Simulation summary

crystal	space group	case	theory	remark	V/N [Å^3/atom]	lab value
C6Cl6	P21/c	-	PET-OMat-S+D3(BJ) (machine-learned potential)	-	18.8	-
Cd4ZnSeTe4	I-4m2, #119	-	vdW-DF2	-	36.5	-
C10H20N6NiO8S2	P-1, #2	at 1 GPa	HSE06+D3(BJ)	doubtful: the cell isn't fully relaxed	8.6	C10H20N6NiO8S2 (P-1) at ambient pressure: volume = 9.36 Å³/atom (293 K, diffraction)
Ti2WAl2	C2/m, #12	-	DFT-PBEsol	-	15.7	-
IrRu5	Cmmm, #65	at 6 GPa	DFT-r2SCAN	-	13.5	-
C9H5N	P-1, #2	under biaxial strain of +0.75% in the (001) plane	rVV10	-	11.0	unstrained C9H5N (P-1): volume = 11.57 Å³/atom (173 K, diffraction)
BaYRe4P4	P4/mmm	at 3 GPa	DFT-PBEsol	-	17.6	-
NbWRu2Rh2	Imm2, #44	-	DFT-r2SCAN	-	15.1	-
Mg3Al2P4	C2/c, #15	-	DFT-PBEsol	-	19.5	-
CrNiPd6	P4/mmm, #123	-	DFT-HSE06	not the ground state; doubtful	14.7	-
Sr2OSe	P4/nmm, #129	-	SevenNet-0 (machine-learned potential)	-	25.5	-
Ba3CaSn2O9	P-3m1, #164	-	vdW-DF2	-	16.5	-
Nb3S	Pm-3n, #223	-	DFT-HSE06	-	15.9	-
Ta2Cd	I4/mmm	-	DFT-r2SCAN	-	18.9	-
C4H7BrINTe2	Cc, #9	uniaxial [001] strain of -1%	DFT-PBEsol	-	15.8	-
BaLiSeF	P4/nmm, #129	-	DFT-r2SCAN	-	21.5	-
Pb4SSeTe2	C2, #5	-	DFT-HSE06	-	31.8	-
ScCu2Zn	P4/mmm, #123	ordered P4/mmm structure with 33% unlike-atom pairs	DFT-PBEsol	-	14.5	-
Mn3CoFe6Ni6	I4mm, #107	-	DFT-PBEsol	-	10.9	-
In4Ga2Se5S	P3m1, #156	at 2 GPa	r2SCAN+D3(BJ)	-	25.7	-
MgLa2CoC	P4/mmm	at 4 GPa	DFT-PBEsol	-	20.1	-
LaCoZn3	Pm-3m, #221	at 5 GPa	PET-OMat-S (machine-learned potential)	-	18.7	-
MnP-type iridium monosilicide	-	uniaxial [010] strain of +1.5%	vdW-DF2	-	16.0	unstrained IrSi (Pnma): volume = 13.99 Å³/atom (diffraction)
Co2IrNi3Ga2	P-4m2, #115	-	DFT (LDA)	-	11.2	-